Simulation summary

| compound | symmetry | case | theory | remark | result | lab value |
|---|---|---|---|---|---|---|
| ditungsten nitride (W2N) | P-31m, trigonal | at the lattice parameters of Cr2N | LDA | - | density of states within about 0.2 eV of the Fermi level 0.400 states/eV per atom | - |
| YScTi2V2Ir4 | C222, orthorhombic | -3% (001) biaxial strain | MVS | - | density of states within about 0.2 eV of the Fermi level 0.606 states/eV per atom | - |
| 4H-Ge | P63/mmc | - | r2SCAN | - | lattice constant a 4.004 Å; lattice constant c 13.14 Å; density 5.287 g/cm³; mean distance to the nearest neighbour 2.452 Å; shortest distance from Ge to its first shell of neighbours 2.450 Å; longest distance from Ge to its first shell of neighbours 2.475 Å | a = 3.99, c = 13.107 Å (4-layer polytype, powder X-ray diffraction refinement); Ge (α, Fd-3m): density 5.32 g/cm³ |
| L12 TiAl3 | Pm-3m | -2% uniaxial strain along [110] | PET-MAD-S 1.6 (machine-learned potential) | without LO-TO splitting | highest zone-center phonon 380 cm-1 | - |
| ordered Sn0.2Ge0.2Si0.6 | Imm2, orthorhombic | - | HSE06 | - | theoretical smallest direct gap 1.196 eV | - |
| MoP | P63/mmc | +2% biaxial strain in the (0001) plane, other dimensions held | PET-OMat-S (machine-learned potential) | without LO-TO splitting | highest zone-center phonon 411 cm-1 | unstrained MoP (P-6m2): highest zone-centre phonon 409 cm⁻¹ (single crystal, Raman at room temperature) |
| lead monotelluride (PbTe) | Cmcm, orthorhombic | - | r2SCAN | - | theoretical band gap 0.4 eV | PbTe (phase not stated): band gap 0.29 eV (298 K, direct, at L, optical absorption) |
| C5H3I2N | Fmm2, orthorhombic | uniaxially strained by +0.75% along [100] | r²SCAN+D3(BJ) | - | electron effective mass 0.87 m_e | - |
| MgAuSb | F-43m | +1% biaxial strain in the (001) plane | WC | - | theoretical band gap 0.0 eV | - |
| half-Heusler TiPtGe | F-43m, cubic | - | PET-OMat-S (machine-learned potential) | - | volume 18 Å³/atom | - |
| C20H8S2 | P21/c, monoclinic | - | RS-DDH | - | theoretical band gap 3.4 eV | - |
| MAX-phase Ta2GaC | - | at 16 GPa | r2SCAN | - | lattice constant a 3.036 Å; lattice constant c 13.33 Å; density 13.85 g/cm³; mean distance to the nearest neighbour 2.292 Å; shortest distance from Ta to its first shell of neighbours 2.146 Å; longest distance from Ta to its first shell of neighbours 2.146 Å | Ta2GaC (MAX phase, P63/mmc) at ambient pressure: a = 3.1, c = 13.57 Å; Ta2GaC (P63/mmc) at ambient pressure: density 13.01 g/cm³ (X-ray diffraction) |